Computed values

## Au4Ag3 (I4/mmm, tetragonal)
PET-OMat-S (machine-learned potential) results
volume: 17.9 Å³/atom

## rock-salt sodium bromide (Fm-3m, cubic), pressurized to 3 GPa
PET-OMat-S+D3(BJ) (machine-learned potential) results
volume: 23.1 Å³/atom
experiment: NaBr (Fm-3m) at ambient pressure: volume = 26.65 Å³/atom (305 K, diffraction)